Calculated properties

r²SCAN gives Sc2InGaO6 (P1) (P1 order with 57% unlike pairs) (remark: doubtful: it includes the strain energy of another functional's geometry) an energy relative to the Cm ordering with 29% unlike pairs of -10.61 meV atom⁻¹. DFT-LDA gives kesterite ZnCu$_2$GeTe$_4$ (biaxially strained by -1.6% in the (001) plane) a strain-induced change in total energy of 3.356 meV atom⁻¹ and a mean biaxial stress (tension positive) of -1.279 GPa. WC predicts that SiO2 (P6222) (+2% biaxial strain in the (0001) plane, other dimensions held) has a computed bandgap energy of 5.5 eV. Experimentally, unstrained SiO2 (amorphous) has a band gap of 8.9 eV (approximate). GGA-PBE predicts that ZnPt$_3$ (Pm$\bar{3}$m, cubic) (lattice fixed to that of Ag$_3$Zn) (remark: without LO-TO splitting) has a maximum zone-center phonon frequency (no LO-TO splitting) of 129 cm^-1. GGA-PBE predicts that rock salt InN (Fm$\bar{3}$m, cubic) has a volume per atom of 13 Å³ per atom. As measured, InN (P63mc) has a volume of 15.39 Å³/atom (diffraction). GGA-PBE predicts that gamma-MgH$_2$ (biaxially strained by +1% in the (001) plane) (remark: doubtful) has a conduction-band effective mass of 0.52 mₑ. Stillinger-Weber (force field) predicts that Zn$_3$SeTe$_2$ (P3m1, trigonal) (remark: without LO-TO splitting) has a maximum zone-center phonon frequency (no LO-TO splitting) of 310 cm^-1. GGA-PBE gives Ti$_2$HfSiO$_8$ (Pmm2, orthorhombic) (lattice fixed to that of HfTi$_2$GeO$_8$) a computed bandgap energy of 1.7 eV. GGA-PBEsol gives WS$_2$ (Fd$\bar{3}$m, cubic) a Poisson's ratio from the Hill-averaged bulk and shear moduli of 0.226, a longitudinal wave speed c$_L$ in a polycrystal of 4.531 km s⁻¹, a polycrystalline transverse sound velocity of 2.696 km s⁻¹ and a Debye temperature from elastic constants of 347.1 K. In experiments on WS2 (2M (monoclinic, 1T' layers), C2/m), the Debye temperature is 206.7 K (powder, calorimetric, heat capacity). GGA-PBEsol gives D022-TiGa3 (I4/mmm) a volume per atom of 15 Å³ per atom. Experimentally, it has a volume of 15.67 Å³/atom (diffraction). GGA-PBEsol gives CsCl-type YMg a mass per unit volume of 3.542 g cm⁻³, a mean nearest-neighbor separation of 3.255 Å, an a of 3.758 Å and an avg. NN distance at the Y site (8 neighbors) of 3.255 Å. As measured, it has a = 3.797 Å (diffraction). GGA-PBE gives ordered TaAs$_{0.5}$P$_{0.5}$ (Imm2, orthorhombic) (biaxially strained by -2% in the (001) plane) a volume per atom of 16 Å³ per atom. GFN1-xTB (tight binding) predicts that ordered W$_{0.5}$Mo$_{0.5}$S$_{0.5}$Se$_{1.5}$ (P3m1, trigonal) has a volume per atom of 19 Å³ per atom. rSCAN gives Cd3S2Se (P3m1) a volume per atom of 26 Å³ per atom. GGA-PBE gives B2 PdZr (Pm$\bar{3}$m, cubic) (remark: doubtful: the cell is unstable against strain in DFT) an elastic stiffness c11 of 131.5 GPa, an elastic stiffness c12 of 143.3 GPa and an elastic stiffness c44 of 34.03 GPa. GGA-PBEsol gives NbTiN$_2$ (P4/mmm, tetragonal) a heat of formation of -1.8 eV atom⁻¹. GGA-PBEsol gives SnSr$_2$S$_4$ (Ama2, orthorhombic) (biaxially strained by -1.2% in the (010) plane) a computed bandgap energy of 2.5 eV. GGA-PBEsol gives MnMo (Cmmm, orthorhombic) a volume per atom of 13 Å³ per atom. CHGNet 0.3.0 (machine-learned potential) gives cubic SnBaO$_3$ (under uniaxial strain of +0.5% in the [111] direction) a strain-induced change in total energy of 0.143 meV atom⁻¹ and a uniaxial stress (tension positive) of 0.631 GPa. r²SCAN predicts that Sn$_4$InPdAu$_2$ (P2/m, monoclinic) (biaxially strained by +0.75% in the (001) plane) has an a of 5.631 Å, a length of lattice vector b of 4.402 Å, a unit cell dimension c of 7.706 Å, a mass per unit volume of 9.485 g cm⁻³, a mean nearest-neighbor separation of 2.766 Å and a d$_{min}$(Pd–first shell) of 2.709 Å. GGA-PBE predicts that a 2D sheet of GaS (uniaxially strained in-plane by +3%, normal to a shortest lattice vector) has an electron affinity of 4.2 eV. GGA-PBEsol gives Mn3Co4Ni (Amm2) a volume per atom of 10 Å³ per atom. MACE-MPA-0 (machine-learned potential) predicts that Cu$_3$Ni$_3$Sb$_2$ (P$\bar{4}$m2, tetragonal) has an elastic stiffness c44 of 46.33 GPa. WC gives VPO$_5$ (C2/c, monoclinic) a conduction-band effective mass of 0.92 mₑ.